Within r²SCAN, orthorhombic Ba$_{3}$SiBr$_{2}$ (space group Immm) is found to have a volume of 39.4 Å³ per atom.
Within PET-OMat-S (machine-learned potential), monoclinic YPS (space group P2$_{1}$/m) (+6.75% shear, axes [001] and [010]) is found to have an energy relative to the unstrained cell of 13.93 meV/atom and a shear stress of 4.954 GPa.
Within r²SCAN, trigonal InGa$_{2}$Sb$_{3}$As$_{6}$ (space group P3m1) (using the InGa$_{2}$Al$_{3}$As$_{6}$ cell parameters) is found to have a density of states within about 0.4 eV of the Fermi level of 0.387 states/eV per atom.
fluorite-type americium(IV) oxide ((001) biaxial strain, ε$_{∥}$ = +2.25%, ε$_{⊥}$ = 0) was studied in GGA-PBEsol, where its largest spin moment on one atom equals 4.814 μB, its energy relative to the unstrained cell equals 18.11 meV/atom and its mean in-plane stress, positive in tension equals 9.653 GPa.
Within r²SCAN, orthorhombic MoTlOF$_{2}$ (space group Imma) (Imma-type ordering) (remark: doubtful: it includes the strain energy of another functional's geometry) is found to have an energy relative to the P4/mmm order of -36.87 meV/atom.
monoclinic Cs$_{2}$SrSnGeS$_{4}$ (space group Cm) was studied in mBEEF (remark: doubtful: it includes the strain energy of another functional's geometry), where its formation energy equals -1.20 eV per atom.
LiZn2ScO4 (space group Aem2) was studied in AM05 (remark: doubtful), where its hole mass (harmonic mean over directions) equals 2.671 m_e.
Within MACE-MPA-0 (machine-learned potential), tetragonal Ba$_{3}$EuTi$_{4}$O$_{10}$ (space group I4/mmm) is found to have a volume of 14.8 Å³ per atom.
Within WC, orthorhombic Hf$_{3}$NbCN$_{3}$ (space group Amm2) is found to have a calculated band gap of 0.00 eV.
trigonal CaSn$_{2}$Te$_{3}$ (space group P$\bar{3}$m1) ((0001) plane strained biaxially by -1%) was studied in HSE, where its strain normal to the (0001) plane equals 0.953 %.
2H-MoTe2 (space group P63/mmc) was studied in r2SCAN+rVV10, where its calculated band gap equals 0.87 eV. Measurements on it find a band gap of 1.0 eV (2H).
Within LDA, orthorhombic Ba$_{4}$TiRuO$_{8}$ (space group Cmmm) is found to have a density of states within about 0.4 eV of the Fermi level of 0.269 states/eV per atom, a spin polarisation near the Fermi level of -83.31 % and a largest spin moment on one atom of 1.253 μB.
Hg4Zn2S3Te3 (space group P3m1) (at 6 GPa) was studied in WC, where its calculated band gap equals 0.00 eV.
Within GGA-PBEsol, tetragonal Pb$_{2}$ZnSe$_{2}$Te (space group I$\bar{4}$m2) is found to have a formation energy of -0.27 eV per atom.
Within PBEsol+D3(BJ), rhombohedral InGeTe$_{3}$ (space group R$\bar{3}$) is found to have a mean electron effective mass of 0.08 electron masses.
cubic mercury monoxide (space group Pm$\bar{3}$m) was studied in WC, where its density of states within about 0.2 eV of the Fermi level equals 0.485 states/eV per atom and its mean Fermi velocity equals 1.839 10⁵ m/s.
VCdBr4 (space group C2/m) (spins 120° spiral) was studied in PBEsol+U, where its largest spin moment on one atom equals 2.596 μB and its energy relative to the parallel start equals 4.247 meV per V atom.
PuB12 (space group Fm-3m) was studied in HSE, where its volume equals 8.0 Å³ per atom.
Within r²SCAN, monoclinic Ca$_{3}$MgGe$_{6}$ (space group Pm) is found to have a lattice constant a of 6.728 Å, a lattice constant b of 4.295 Å, a lattice constant c of 9.180 Å, a density of 3.633 g/cm³, a mean distance to the nearest neighbour of 2.636 Å and a β of the conventional cell of 91.17 °.
orthorhombic Mo$_{2}$InGaO$_{8}$ (space group Imm2) (+3% shear, axes [001] and [010]) was studied in PBEsol+DMFT, where its largest lasting moment of a d shell in the paramagnet equals 1.382 μB and its largest instantaneous moment of a d shell equals 1.964 μB.
tetragonal Ti$_{4}$Ru$_{5}$Al (space group P4/mmm) was studied in r²SCAN, where its volume equals 14.2 Å³ per atom.
Within MACE-MPA-0 (machine-learned potential), monoclinic Zn$_{4}$HgS$_{2}$Te$_{3}$ (space group Cm) is found to have a shear modulus (Hill average) of 20.31 GPa, a Young's modulus (Hill average) of 53.17 GPa, a Poisson's ratio (Hill average) of 0.309, a longitudinal speed of sound in a polycrystal of 3.620 km/s, a transverse speed of sound in a polycrystal of 1.903 km/s and an elastic Debye temperature of 211.4 K.
Within PET-OMat-S (machine-learned potential), Cu5Pt7 (space group P3m1) is found to have a lowest optical phonon at the zone centre (negative if imaginary) of -30.79 cm⁻¹.
Within LDA, Pd2Si (space group P-62m) (remark: doubtful: it includes the strain energy of another functional's geometry) is found to have a formation energy of -0.74 eV per atom. Measurements on it find a formation enthalpy of -240 kJ/mol (298 K).